Calculated properties

r²SCAN run on sinoite (Si2ON2) finished: volume per atom = 11.8 Å^3/atom [experiment: volume 11.81 Å³/atom (diffraction)]
r2SCAN+rVV10 run on Li2PdCl6 [P-31m, trigonal] finished: volume per atom = 19.6 Å^3/atom
r2SCAN+rVV10 run on ordered Rb0.5Na0.5PO3 [P1, triclinic] finished: volume per atom = 15.1 Å^3/atom
r²SCAN run on NaW2O6F [Cc, monoclinic] finished: volume per atom = 13.6 Å^3/atom
r2SCAN+rVV10 run on AlAsO4 [I-4, tetragonal] finished: volume per atom = 15.7 Å^3/atom [experiment: volume 13.29 Å³/atom (diffraction)]
PBE run on Ir2MnSi [Fm-3m] finished: volume per atom = 13.7 Å^3/atom
r2SCAN+rVV10 run on KSnCl3 [P212121, orthorhombic] finished: volume per atom = 28.4 Å^3/atom
HSE06 run on LiScCu2Sb2 [R3m] finished: volume per atom = 19.4 Å^3/atom
r2SCAN+D4 run on Li2BiO2(OH) [P21/m] finished: volume per atom = 11.6 Å^3/atom
r2SCAN+rVV10 run on GaAsO4 [P21/c, monoclinic] finished: volume per atom = 9.4 Å^3/atom [experiment: GaAsO4 (P3121): volume 13.63 Å³/atom (293 K, diffraction)]
r2SCAN+rVV10 run on Rb6CdBr8F32 [P422, tetragonal] finished: volume per atom = 18.2 Å^3/atom
PBEsol run on BaHoCo2O6 [R3, rhombohedral] finished: volume per atom = 11.0 Å^3/atom
r²SCAN run on PbPtSe [P3121] finished: volume per atom = 23.6 Å^3/atom
r²SCAN run on Li2Ba3CuAs3 [P3m1, trigonal] finished: volume per atom = 26.4 Å^3/atom
r²SCAN run on La2NBrCl2 [C2/m, monoclinic] finished: volume per atom = 25.5 Å^3/atom
r2SCAN+rVV10 run on YGa [Cmcm, orthorhombic] finished: volume per atom = 23.6 Å^3/atom [experiment: volume 23.79 Å³/atom (diffraction)]